| Crystal | Space group | Case | Method | Remark | Result | experiment |
|---|---|---|---|---|---|---|
| hexagonal CsNaTe | #187 | - | r2SCAN | - | volume 43.3 Å³ per atom | - |
| triclinic As₂Cd₃O₈ | #2 | - | r2SCAN | - | mean electron mass 0.31 electron masses | - |
| gamma′-Co₃Ta | - | - | PBEsol+DMFT | - | calculated band gap 0.00 eV | - |
| trigonal BeCd₂Se₃ | #156 | - | PBEsol | - | calculated smallest direct gap 0.855 eV | - |
| rhombohedral LiSSeY | #160 | - | evGW0@PBEsol | - | calculated smallest direct gap 4.225 eV | - |
| orthorhombic PtTiW₂ | #40 | - | mBEEF | - | density of states within about 0.2 eV of the Fermi level 0.880 states/eV per atom | - |
| tetragonal Nb₃Te₂ | #139 | -2% biaxial strain in the (001) plane | rVV10 | without LO-TO splitting | top optical phonon 254 cm⁻¹ | - |
| w-boron nitride | - | -1.2% uniaxial strain along [1-100] | LDA | - | calculated smallest direct gap 8.204 eV | BN (hexagonal (h-BN), P63/mmc): smallest direct gap = 6.4 eV (film, 300 K, photocurrent spectroscopy) |
| orthorhombic AgCuV₃ | #63 | - | r2SCAN+SOC | - | calculated band gap 0.00 eV | - |
| cubic CaSiF₆ (calcium silicofluoride) | #225 | - | vdW-DF-cx | doubtful | hole mass (harmonic mean over directions) 4.780 m_e | - |
| tetragonal Pd₂SrZr | #123 | - | rev-vdW-DF2 | without LO-TO splitting | top optical phonon 178 cm⁻¹ | - |
| monoclinic CdCl₆Nb₂ | #12 | - | r2SCAN+D3(BJ) | - | bulk modulus 33 GPa | - |
| tetragonal GeMoSi | #107 | - | HISS | - | elastic Debye temperature 678.2 K | - |
| tetragonal BaBi₂Mn₂ | #139 | at 2 GPa | r2SCAN | - | lattice constant a 4.442 Å; lattice constant c 14.48 Å; density 7.729 g/cm³; mean distance to the nearest neighbour 2.981 Å; shortest distance from Mn to its first shell of neighbours 2.808 Å; longest distance from Mn to its first shell of neighbours 3.141 Å | BaBi2Mn2 (ThCr2Si2-type tetragonal, I4/mmm) at ambient pressure: a = 4.49, c = 14.687 Å (300 K, powder XRD) |
| tetragonal FeIn₂PdTi₂Zn₂ | #115 | - | r2SCAN+rVV10 | doubtful | volume 15.8 Å³ per atom | - |
| monoclinic AgCdInS₃ | #8 | - | MS2 | doubtful: it includes the strain energy of another functional's geometry | energy of formation -0.49 eV per atom | - |
| monoclinic GaInV₁₀ | #12 | +1% biaxial strain in the (100) plane | r2SCAN | - | calculated band gap 0.00 eV | - |
| ZrTiAs | I4/mmm | - | r2SCAN | - | volume 17.7 Å³ per atom | - |
| rhombohedral Ba₂CuFO₂ | #166 | - | r2SCAN+D3(BJ)-ATM | doubtful | hole mass (harmonic mean over directions) 5.637 m_e | - |
| tetragonal InRbS₂ | #119 | - | PBEsol | - | energy of formation -0.92 eV per atom | - |
| Ta2Si3C5 | P3m1 | - | r2SCAN | - | calculated band gap 0.00 eV | - |
| tetragonal Li₅PS | #123 | - | SCAN | doubtful: the cell isn't fully relaxed | energy of formation -1.09 eV per atom | - |
| rhombohedral IrLa₆O₁₂ | #148 | - | SevenNet-0 (machine-learned potential) | - | volume 16.3 Å³ per atom | - |
| monoclinic Cl₂Cs₂KO₄Rb | #8 | - | HSE06 | - | energy of formation -1.13 eV per atom | - |
| Ta2PtAl3 | P63/mmc | - | HSE06 | - | volume 15.4 Å³ per atom | - |
| Be4CdTe5 | I-4m2 | - | PBEsol | without LO-TO splitting | top optical phonon 516 cm⁻¹ | - |
| rhombohedral CaPt₃SrZn | #160 | +1.5% uniaxial strain along [1-100] | MACE-MPA-0 (machine-learned potential) | - | lowest optical phonon at the zone centre (negative if imaginary) 71.26 cm⁻¹ | - |
| tetragonal Ga₄Sr | #139 | - | HSE06 | - | volume 21.4 Å³ per atom | volume = 21.19 Å³/atom (diffraction) |
| orthorhombic B₄Mo₂Sc | #71 | - | PBEsol | - | bulk modulus 278 GPa | - |
| monoclinic AuBr₂ClRb₄ | #10 | - | PBEsol | doubtful | hole mass (harmonic mean over directions) 2.006 m_e | - |
| InGa3BNP4 | Cm | - | r2SCAN | - | calculated band gap 0.43 eV | - |
| monoclinic AsBa₂Ca₂Li₄Sb₃ | #8 | - | PBEsol | doubtful: it relaxed to a cell whose proportions differ from the given one's by over 8% | mean electronic relative permittivity 10.87; long-wavelength refractive index (mean over directions) 3.298 | - |